YSc2InN4(100) surface [I4/mmm, no. 139], 11.6-Å-thick slab by GGA-PBEsol => mean nearest-neighbour distance 2.245 Å, vertical distance between the film's topmost and bottommost nuclei 9.447 Å, closest atom–atom distance 2.169 Å
c-boron nitride(110) surface, 3.8-Å-thick slab by HSE06@PBE => calculated direct band gap 2.137 eV [measured: BN (hexagonal (layered), P63/mmc): smallest direct gap = 6.42 eV (film, 300 K, photocurrent excitation spectroscopy)]
YGaAlN3 [Cm] by GGA-PBE => E_form -1.07 eV/atom
monoclinic hafnium(IV) oxide(001) surface, 7.8-Å-thick slab by HSE06@PBE => calculated bandgap energy 6.06 eV [measured: bulk HfO2 (monoclinic, P21/c): band gap = 6.0 eV (approximate)]
Rh2CdPbGe2 [Cm, no. 8] by DFT-LDA => volume 17.5 Å3/atom
Al5In3O12 [P1] by MACE-MPA-0+D3(BJ) (machine-learned potential) => volume 9.6 Å3/atom
BaInBO3F2 [P-62c, no. 190], neutral indium vacancy, 48-atom cell, chemical potentials of the pure elements by GGA-PBEsol => E_form 8.32 eV
InGaSSe [R3m, no. 160], 2D sheet, 2L by HSE06@PBE (remark: doubtful) => EA 4.62 eV
Cr3Si-type trimolybdenum silicide, neutral molybdenum vacancy, 32-atom simulation cell, Mo-rich chemical potentials by MS2 (remark: doubtful: it includes the strain energy of another functional's geometry) => E_form 2.38 eV
Ta3Nb2C5(010) surface [Immm, no. 71], 4.4-Å-thick slab by GGA-PBEsol => work function 3.42 eV
NbSi3C4(11-20) surface [R3m, no. 160], 7.8-Å-thick slab by GGA-PBEsol => surface formation energy 2.37 J/m2
tin(II) oxide (SnO) [Pmn21, no. 31], 2D sheet, 3L by PBE+D3 => ionization potential (IP) 4.80 eV [measured: SnO (P4/nmm): ionisation energy = 4.65 eV (film, p-type, measured in air, photoelectron spectroscopy in air)]
Sn2SiGe(110) surface [Imm2, no. 44], slab thickness 4.1 Å, H-passivated by GGA-PBE => EA 3.40 eV
monoclinic caustic soda(010) surface, 10.1-Å-thick slab by DFT-LDA (remark: doubtful: it includes the strain energy of another functional's geometry) => surface formation energy 0.48 J/m2
Ca2ZrRuO6 [I4/m] by HSE06 hybrid DFT => net spin moment 0.20 Bohr magnetons per atom
Sc3In2N5 [Immm, no. 71], neutral indium-on-scandium antisite defect (site 2 of 2), 30-atom cell, chemical potentials of the pure elements by DFT-LDA (remark: doubtful: it includes the strain energy of another functional's geometry) => E_form 5.02 eV
NbSnPtSe4S2, 2D sheet by GGA-PBEsol => E_form -0.49 eV/atom
alpha-aluminium(001) surface, 8.0-Å-thick slab by r2SCAN+D4 => work function 4.35 eV [measured: work function = 4.41 eV (fcc, (001) face)]
B2 LuIr [Pm-3m], neutral Ir vacancy, 32-atom cell by r2SCAN meta-GGA (remark: doubtful: the average over energy may be far from the value at the Fermi level itself, and can even change the other way) => mean density of states in a window of roughly ±0.4 eV centred on EF 0.408 states/eV per atom
ditantalum pentoxide (Ta2O5) [Cmmm, no. 65], (110) surface plane, 3.7-Å-thick slab by GGA-PBEsol => calculated bandgap energy 2.84 eV [measured: bulk Ta2O5 (phase not stated): band gap = 4.0 eV (approximate)]
HfWN2(11-20) surface [P-6m2, no. 187], 7.3-Å-thick slab by GGA-PBEsol => mean nearest-neighbour distance 2.105 Å, vertical distance between the film's topmost and bottommost nuclei 5.994 Å, closest atom–atom distance 1.993 Å
yttrium oxide iodide (YOI) [P4/nmm, no. 129] by PBE+D3(BJ) => maximum zone-centre phonon frequency ω_max of the modelled cell 578.8 cm⁻¹
HfTa2O6 [P-3m1, no. 164] by SevenNet-0 (machine-learned potential) => E_form -2.76 eV/atom
SnSi5(11-20) surface [P3m1, no. 156], slab thickness 6.0 Å, H-passivated by HSEsol => calculated direct band gap 2.069 eV
WMoTe4 [Pmn21, no. 31], 2D sheet, 3L by PBE+D3(BJ) => cleaving energy 0.59 J/m2
MoSi2-type Cr2Al by GGA-PBEsol => E_form -0.12 eV/atom [measured: formation enthalpy = -32.7 kJ/mol (C11)]
K2NiF4-type Ba2RuO4 [I4/mmm], (001) surface, 13.6 Å film by GGA-PBE => surface formation energy 0.37 J/m2
GaB6As [C2], neutral O interstitial, 32-atom cell, from the pure elements by SevenNet-0 (machine-learned potential) => E_form -1.60 eV
ZrTiN2 [P4/mmm], Pb substituting for Ti, 1 in 8 by DFT-LDA => mean density of states in a window of roughly ±0.4 eV centred on EF 0.363 states/eV per atom
SnGeO4 [Cmmm], (010) surface, 6.6 Å film by HSE06@PBE => calculated bandgap energy 2.86 eV
Mg3SnPb2S3Se3 [Cm, no. 8] by GGA-PBE => E_form -0.86 eV/atom
LaRh3B2 [P6/mmm, no. 191], neutral lanthanum vacancy, supercell of 36 atoms by r2SCAN meta-GGA => mean outward relaxation of the nearest neighbours around the defect -0.038 Å, maximum host-atom displacement 0.512 Å